formula	space group	case	functional	remark	result	experiment
GeZr₂O₆	C222, orthorhombic	-	HSE06@PBE	-	calculated band gap 6.18 eV	-
AgCrTe2	R3m	+3% biaxial strain in the (0001) plane	DFT-PBE	-	net magnetic moment 0.75 μB/atom	-
2H-CuAlO₂	-	under biaxial strain of +2.4% in the (0001) plane, other dimensions fixed	DFT-PBEsol	without LO-TO splitting	highest zone-center phonon frequency 797 cm-1	unstrained CuAlO2 (rhombohedral delafossite, R-3m): highest zone-centre phonon 767.2 cm⁻¹ (Raman spectroscopy)
Ni	-	-	DFT-PBE	-	net magnetic moment 0.63 μB/atom	saturation moment per atom 0.606 μB (at absolute zero)
AgCu₂Pb	F4̄3m, cubic	-	PET-MAD-S 1.6 (machine-learned potential)	without LO-TO splitting	highest zone-center phonon frequency 134 cm-1	-
CdMnTe2	Cm	-	DFT (r2SCAN)	doubtful: it includes the strain energy of another functional's geometry	formation energy -0.56 eV/atom	-
LaNi₂Ge₂	I4/mmm, tetragonal	[001] axis strained uniaxially by -1%	PET-OMat-S (machine-learned potential)	without LO-TO splitting	highest zone-center phonon frequency 234 cm-1	-
Sn	P6₃/mmc, hexagonal	-	GFN1-xTB (tight binding)	-	shear modulus (Hill average) 18.87 GPa; Young's modulus (Hill average) 51.08 GPa; elastic constant C11 84.23 GPa; elastic constant C12 46.51 GPa; elastic constant C13 43.36 GPa; elastic constant C33 89.42 GPa	Sn (I41/amd): Young's modulus 44.3 GPa (298 K); Sn (tetragonal, I41/amd): shear modulus 18 GPa (298 K)
Fe3Co2Cu7	P-4m2	at 8 GPa	MACE-MPA-0 (machine-learned potential)	-	volume 11.4 Å³/atom	-
Ca₃WO₆	R3̄, rhombohedral	-1% biaxial strain parallel to (0001)	DFT (r2SCAN)	-	lattice constant a 9.296 Å; lattice constant c 11.12 Å; density 4.790 g/cm³; mean distance to the nearest neighbour 2.041 Å; shortest distance from W to its first shell of neighbours 1.930 Å; longest distance from W to its first shell of neighbours 1.938 Å	-
Mg2TeSe	P-6m2	-	DFT-PBEsol	-	lowest optical phonon at the zone centre (negative if imaginary) 105.8 cm⁻¹	-
B₆N₅Sb	R32, rhombohedral	-	PET-OMat-S (machine-learned potential)	doubtful: it includes the strain energy of another functional's geometry	formation energy -0.32 eV/atom	-
Pd₃Ni₄Ge₄Si	I4mm, tetragonal	+1% biaxial strain parallel to (001)	AM05	-	density of states within about 0.4 eV of the Fermi level 0.429 states/eV per atom	-
ordered InP₀.₅As₀.₂₅Sb₀.₂₅	P4̄m2, tetragonal	at 6 gigapascals	DFT-PBEsol	without LO-TO splitting	highest zone-center phonon frequency 333 cm-1	-
CuAsTe2	R-3m	-	hybrid DFT (HSE06)	-	calculated band gap 0.00 eV	-
thiospinel CuV₂S₄	-	at 4.5 gigapascals	HSEsol	-	largest spin moment on one atom 1.534 μB	-
SrAg₄Bi₂	R3̄m, rhombohedral	-	revPBE	without LO-TO splitting	highest zone-center phonon frequency 117 cm-1	-
SnSi₅	P2₁/m, monoclinic	under biaxial strain of +2% in the (001) plane, other dimensions fixed	HSE03	-	calculated band gap 0.77 eV	-
Nb₂O₅	Pmm2, orthorhombic	+1.5% biaxial strain parallel to (001)	HSE06@PBE	-	calculated band gap 3.18 eV	unstrained Nb2O5 (amorphous): band gap 3.4 eV
GdVO₄	I4₁/amd, tetragonal	-1% biaxial strain parallel to (110)	DFT-PBE	-	strain normal to the (110) plane 1.344 %	-
C15 CaAl2	Fd-3m	-	DFT-PBEsol	-	density 2.490 g/cm³; mean distance to the nearest neighbour 2.971 Å; lattice constant a 7.946 Å; mean distance from the Ca site to its 16 nearest neighbours 3.331 Å	density 2.405 g/cm³ (X-ray density), a = 8.02 Å (C15 Laves)
Li₃Te₄TaO₁₂	P1, triclinic	under biaxial strain of -2.25% in the (001) plane, other dimensions fixed	HSE06@PBE	-	calculated smallest direct gap 4.274 eV	-
Na₂PdI₆	Fm3̄m, cubic	-	PET-OMat-S (machine-learned potential)	-	volume 38.3 Å³/atom	-
α-quartz-type GaAsO₄	-	[112̄0] axis strained uniaxially by -1.6%	HSE06@PBE	-	calculated smallest direct gap 5.188 eV	-
In₃Ga₂AlP₆	Cm, monoclinic	[100] axis strained uniaxially by +2%	PBEsol+D3(BJ)	-	calculated band gap 0.81 eV	-
InGaNAs	P3m1	+1% biaxial strain in the (0001) plane	PET-MAD-S 1.6+D3(BJ) (machine-learned potential)	-	volume 18.9 Å³/atom	-
Hf₃Si₅C₈	P4̄, tetragonal	-	DFT (r2SCAN)	-	formation energy -0.20 eV/atom	-
BiNbO₄	Cmmm, orthorhombic	-	DFT-PBEsol	-	density 7.228 g/cm³; mean distance to the nearest neighbour 2.035 Å; lattice constant a 7.180 Å; lattice constant b 7.270 Å; lattice constant c 3.221 Å; mean distance from the Nb site to its 6 nearest neighbours 2.010 Å	BiNbO4 (phase not stated): density 7.297 g/cm³ (from XRD lattice parameters)
Ga3AlO6	Cm	-0.75% biaxial strain in the (010) plane	PET-OMAD-S (machine-learned potential)	-	energy relative to the unstrained cell 1.350 meV/atom; mean in-plane stress, positive in tension -2.784 GPa	-
Ag₂MnVF₇	Imma, orthorhombic	-	DFT (r2SCAN)	-	largest spin moment on one atom 4.600 μB	-
Ru₃PtRh₂	P3m1, trigonal	-1% biaxial strain parallel to (0001)	DFT (LDA)	doubtful	energy relative to the unstrained cell 5.740 meV/atom	-
NaLaTi₂O₆	P4/mmm, tetragonal	[010] axis strained uniaxially by +2.4%	SevenNet-0 (machine-learned potential)	-	volume 12.2 Å³/atom	-